First-principles data

Q: What does HSE give for CoRu2Ni2 [I4mm] (remark: doubtful)?
A: The net magnetization is 1.40 Bohr magnetons per atom.

Q: What does PET-OMat-S (machine-learned potential) give for MoN [P63/mmc]?
A: The V/N is 10.1 Å^3/atom.
In the lab, MoN (P63mc) shows a volume of 10.01 Å³/atom (diffraction).

Task: estimate the HISS result for V2CSb [P63/mmc] (on the lattice of Ti2CSb).
Answer: electronic DOS in a window of about ±0.2 eV centered on the Fermi energy 0.488 states/eV per atom

Q: What does rMS-RPBEl give for Pt3Se4Te2 [Cm]?
A: The electronic DOS in a window of about ±0.2 eV centered on the Fermi energy is 0.302 states/eV per atom.

Task: estimate the r²SCAN result for Ag3SH2 [Immm].
Answer: electronic DOS in a window of about ±0.2 eV centered on the Fermi energy 0.112 states/eV per atom

Task: estimate the PET-OMat-S (machine-learned potential) result for Cd4La3YPd8 [R-3m].
Answer: C44 24.19 GPa, Poisson's ratio (Voigt–Reuss–Hill average) 0.333, longitudinal sound speed in the polycrystalline material 3.483 km s⁻¹, isotropic aggregate VS 1.741 km s⁻¹ and elastic Debye temperature θD 208.0 K

Task: estimate the mTASK result for Zr3TiC2Sn2 [P3m1] (uniaxially strained by +3.6% along [11-20]).
Answer: electronic DOS in a window of about ±0.2 eV centered on the Fermi energy 0.372 states/eV per atom

Task: estimate the r²SCAN result for Ca5Ga4Sn [P4/mmm].
Answer: V/N 25.1 Å^3/atom

Q: What does SevenNet-l3i5 (machine-learned potential) give for Fe8Co4SiGe3 [P-43m]?
A: The B0 is 172 GPa.

Q: What does DFT-LDA give for Mn2SeTe [Cm]?
A: The net magnetization is 0.00 Bohr magnetons per atom.

Task: estimate the r²SCAN result for Rb2KAg3Bi2 [R-3m].
Answer: density ρ 5.739 g/cm^3, average nearest-neighbor distance 3.187 Å, a-axis length 6.401 Å, unit-cell parameter c 23.28 Å and mean Ag-site bond distance (CN = 2) 2.805 Å

Q: What does rSCAN give for TiRh [P4/mmm] (uniaxially strained by +3% along [001]) (remark: doubtful: the average over energy may be far from the value at the Fermi level itself, and can even change the other way)?
A: The electronic DOS in a window of about ±0.2 eV centered on the Fermi energy is 1.158 states/eV per atom.

Q: What does r²SCAN give for ScTi2N3 [P-3m1]?
A: The density ρ is 5.047 g/cm^3, the average nearest-neighbor distance is 2.143 Å, the a-axis length is 3.051 Å, the unit-cell parameter c is 7.459 Å and the mean Ti-site bond distance (CN = 6) is 2.132 Å.

Task: estimate the r²SCAN result for Mn3Ni2IrSi6 [C2/m].
Answer: electronic DOS in a window of about ±0.4 eV centered on the Fermi energy 0.413 states/eV per atom, isotropic shear modulus μ (Hill approximation) 74.13 GPa, Hill-averaged Young's modulus 201.8 GPa, Poisson's ratio (Voigt–Reuss–Hill average) 0.361, longitudinal sound speed in the polycrystalline material 6.524 km s⁻¹ and isotropic aggregate VS 3.039 km s⁻¹

Task: estimate the r2SCAN+rVV10 result for monosilane [I-43m].
Answer: average electron effective mass 0.85 m0

Task: estimate the SevenNet-0 (machine-learned potential) result for KB2AsO6 [R-3] (same cell size and shape as KB2SbO6).
Answer: C44 13.35 GPa and Poisson's ratio (Voigt–Reuss–Hill average) 0.176